DFT results

CoCaCr4O8 (#216)
functional: mBJ
remark: not the ground state
max. atomic spin moment ms: 2.805 Bohr magnetons

MnBi2Te4, sheet, +2% biaxial strain in its plane
functional: PBEsol
max. atomic spin moment ms: 4.373 Bohr magnetons

Ca3Mn2O7 (#36), uniaxial ε_[001] = +3%, ε⊥ = 0
functional: mBJ
max. atomic spin moment ms: 2.509 Bohr magnetons

CuCl2, sheet, -1.5% uniaxial strain in its plane, at right angles to a shortest lattice vector
functional: PBE
max. atomic spin moment ms: 0.058 Bohr magnetons
strain energy per atom: 0.476 meV/atom
uniaxial stress (tension positive): -0.060 N/m

Fe9Ni3O16 (#25)
functional: PBE+U
max. atomic spin moment ms: 4.290 Bohr magnetons

CdCo5O6 (#156), P = 8 GPa
functional: PBE
max. atomic spin moment ms: 2.475 Bohr magnetons

rhombohedral BiFeO3 (R3c), +2.25% biaxial strain in the (0001) plane
functional: LDA
max. atomic spin moment ms: 3.560 Bohr magnetons
observed: unstrained BiFeO3 (R3c): ordered moment = 3.75 μB (for Fe)

Fe3N4 (#227)
functional: HSEsol
max. atomic spin moment ms: 1.841 Bohr magnetons

AgCrS2 (R3m), +1.5% uniaxial strain along [1-100]
functional: PBE
max. atomic spin moment ms: 3.229 Bohr magnetons
observed: unstrained AgCrS2 (R3m): ordered moment = 2.66 μB (for Cr, 1.5 K, neutron powder diffraction)

Ba3LuV4O12 (#166)
functional: PBE+U
max. atomic spin moment ms: 1.790 Bohr magnetons

MnMg2S3 (I-4m2)
functional: PBE
max. atomic spin moment ms: 4.497 Bohr magnetons

TiRu2NbO8 (#65)
functional: r2SCAN
remark: doubtful: differences from other cells or methods may come from unequal k-meshes, smearings or other settings
max. atomic spin moment ms: 0.893 Bohr magnetons

ilmenite-type MnNiO3, under biaxial strain of +0.8% in the (0001) plane
functional: PBEsol
max. atomic spin moment ms: 2.469 Bohr magnetons
observed: unstrained MnNiO3 (R-3): ordered moment = 2.2 μB (for Mn, neutron diffraction)

manganese telluride (#194), P = 1 GPa
functional: r2SCAN
max. atomic spin moment ms: 4.119 Bohr magnetons
observed: MnTe (P63/mmc): ordered moment = 4.62 μB (for Mn, at 2 K, by neutron diffraction, on a single crystal)

Cu2OSe (#187)
functional: HSE06
max. atomic spin moment ms: 0.319 Bohr magnetons

FeCoF4 (#65), uniaxial ε_[010] = -2.4%, ε⊥ = 0
functional: vdW-DF-C09
max. atomic spin moment ms: 3.718 Bohr magnetons

BaSrFeBiO6 (F-43m), at 2 GPa
functional: HSE06
remark: not the ground state
max. atomic spin moment ms: 3.123 Bohr magnetons

La2NiSnO6 (#14), under biaxial strain of +1.5% in the (001) plane
functional: r2SCANh
max. atomic spin moment ms: 1.708 Bohr magnetons

Ca4Mn3O10 (#139)
functional: r2SCAN
max. atomic spin moment ms: 2.730 Bohr magnetons

BaCr4O9 (#188)
functional: PBE+U
max. atomic spin moment ms: 2.960 Bohr magnetons

Sc2Fe3CrSi4 (#28)
functional: PBE
max. atomic spin moment ms: 1.750 Bohr magnetons

MnHgS2 (P3m1), on the lattice of CdHgS2
functional: PBE
max. atomic spin moment ms: 4.236 Bohr magnetons

orthorhombic Ni3As2O8
functional: PBE+U
max. atomic spin moment ms: 1.790 Bohr magnetons

Co2Ga2SiO8 (#12)
functional: PBE+U
max. atomic spin moment ms: 0.000 Bohr magnetons